Computed values

DFT (LDA) predicts that cubic perovskite BaPbO3 has a DOS within ~0.2 eV of E_F of 0.139 states/eV per atom.
DFT (PBEsol) predicts that VW2Si6 [C2/m] has a DOS within ~0.2 eV of E_F of 0.307 states/eV per atom.
Experiment gives unstrained Mn3SnC (cubic antiperovskite, Pm-3m) an ordered moment of 2.4 μB (powder, for Mn, neutron diffraction). LAK predicts that Mn3SnC [Pm-3m] ((001) plane strained biaxially by +2%) has a DOS within ~0.2 eV of E_F of 0.531 states/eV per atom, an electron spin polarization in an energy window around E_F of -49.94 % and a maximum site-projected spin moment of 3.164 μ_B.
DFT (r2SCAN) predicts that W3Ge2Si4 [Fmm2] ((010) plane strained biaxially by -0.8%) (remark: doubtful) has a DOS within ~0.2 eV of E_F of 0.081 states/eV per atom.
DFT (PBEsol) gives TiTaC2 [R-3m] (+2% [0001] uniaxial strain) a DOS within ~0.2 eV of E_F of 0.302 states/eV per atom, an average electron speed at the Fermi level of 6.732 10⁵ m/s, a strain energy of 5.953 meV per atom and a σ (uniaxial, tension positive) of 9.262 GPa.
DFT (r2SCAN) predicts that Ba3C [P6_3/mcm] ((0001) plane strained biaxially by +1%) has a DOS within ~0.2 eV of E_F of 0.823 states/eV per atom.
vdW-DF-cx gives TaWMoS6 [P3m1] ((0001) plane strained biaxially by -1.5%) a DOS within ~0.2 eV of E_F of 0.261 states/eV per atom.
DFT (PBE) predicts that L12 TiZn3 [Pm-3m] has a DOS within ~0.2 eV of E_F of 0.803 states/eV per atom and an average electron speed at the Fermi level of 3.567 10⁵ m/s.
DFT (PBEsol) gives a 2D sheet of Sn2TeS2Se a DOS within ~0.2 eV of E_F of 0.206 states/eV per atom.
vdW-DF gives Be4ReGa [F-43m] (+3% uniaxial strain along [111], other dimensions held) a DOS within ~0.2 eV of E_F of 0.531 states/eV per atom.
DFT (PBEsol) predicts that BaZr3 [Fm-3m] (remark: doubtful) has a DOS within ~0.2 eV of E_F of 1.494 states/eV per atom and an average electron speed at the Fermi level of 2.341 10⁵ m/s.
DFT (PBE) gives ScNi5 [P6/mmm] (+2.4% biaxial strain in the (10-10) plane, other dimensions held) a DOS within ~0.2 eV of E_F of 1.029 states/eV per atom, an electron spin polarization in an energy window around E_F of -37.71 %, a maximum site-projected spin moment of 0.395 μ_B, a strain energy of 15.79 meV per atom and a ⟨σ_∥⟩ (tension positive) of 7.956 GPa.
rSCAN gives Nb3Mo3Al2 [R32] ((0001) plane strained biaxially by -2%) a DOS within ~0.2 eV of E_F of 0.924 states/eV per atom.
PW91 gives TiVMoC2 [R3m] a DOS within ~0.2 eV of E_F of 0.419 states/eV per atom.
DFT (PBEsol) predicts that a 2D sheet of ReW3Se6Te2 has a DOS within ~0.2 eV of E_F of 0.197 states/eV per atom.
DFT (PBE) predicts that V6Cu2CO [P4/mmm] has a DOS within ~0.2 eV of E_F of 1.052 states/eV per atom.
RPBE gives InGaSe2 [P4/mmm] a DOS within ~0.2 eV of E_F of 0.446 states/eV per atom.
revPBE gives Li3Zr2Ir3B [R3m] (-1.5% [0001] uniaxial strain) a DOS within ~0.2 eV of E_F of 0.575 states/eV per atom.
optB88-vdW gives B2 TiPd a DOS within ~0.2 eV of E_F of 1.610 states/eV per atom and an average electron speed at the Fermi level of 3.457 10⁵ m/s.
DFT (PBE) gives ScTaInC [P-6m2] a DOS within ~0.2 eV of E_F of 0.340 states/eV per atom.
DFT (PBEsol) gives BaTaNb2O6 [Cm] a DOS within ~0.2 eV of E_F of 0.323 states/eV per atom.
DFT (PBEsol) gives BiNb2SbS4 [P-3m1] ((0001) plane strained biaxially by +1%) (remark: doubtful) a DOS within ~0.2 eV of E_F of 0.231 states/eV per atom.
DFT (PBEsol) gives MnCo7 [P4/mmm] a DOS within ~0.2 eV of E_F of 1.288 states/eV per atom, an electron spin polarization in an energy window around E_F of -61.73 % and a maximum site-projected spin moment of 2.801 μ_B.
DFT (PBE) gives AuMnSi [F-43m] a DOS within ~0.2 eV of E_F of 0.212 states/eV per atom, an average electron speed at the Fermi level of 9.444 10⁵ m/s, an electron spin polarization in an energy window around E_F of 93.41 % and a maximum site-projected spin moment of 3.855 μ_B.
revPBE predicts that GeCoSi [F-43m] has a DOS within ~0.2 eV of E_F of 0.426 states/eV per atom and an average electron speed at the Fermi level of 6.476 10⁵ m/s.
When Ni3Fe (Pm-3m) is measured, the ordered moment is 3.1 μB (single crystal, for Fe, 300 K, atomically ordered, neutron scattering). revTPSS predicts that L12 Ni3Fe [Pm-3m] has a DOS within ~0.2 eV of E_F of 0.694 states/eV per atom, an average electron speed at the Fermi level of 3.216 10⁵ m/s, an electron spin polarization in an energy window around E_F of -57.39 % and a maximum site-projected spin moment of 2.900 μ_B.
TPSS gives Ti2Ga [P6_3/mmc] (-1% [11-20] uniaxial strain) a DOS within ~0.2 eV of E_F of 1.163 states/eV per atom.
DFT (r2SCAN) predicts that Pt3CoGeSi3 [Pm] (-1.5% biaxial strain in the (001) plane) has a DOS within ~0.2 eV of E_F of 0.273 states/eV per atom, a strain energy of 6.803 meV per atom and a ⟨σ_∥⟩ (tension positive) of -5.006 GPa.
DFT (PBE) predicts that SnSi3 [R3m] (using the GeSi3 cell parameters) has a DOS within ~0.2 eV of E_F of 0.070 states/eV per atom.
DFT (PBEsol) gives NbW2Ge3Si3 [I4mm] ((100) plane strained biaxially by +2%) a DOS within ~0.2 eV of E_F of 0.256 states/eV per atom and a ⟨σ_∥⟩ (tension positive) of 6.804 GPa.
AM05 predicts that La2Ag4PbGa [R-3m] has a DOS within ~0.2 eV of E_F of 0.271 states/eV per atom.
DFT (PBE) gives Re2Zn [I4/mmm] (using the Re2Al cell parameters) a DOS within ~0.2 eV of E_F of 0.500 states/eV per atom and an average electron speed at the Fermi level of 4.645 10⁵ m/s.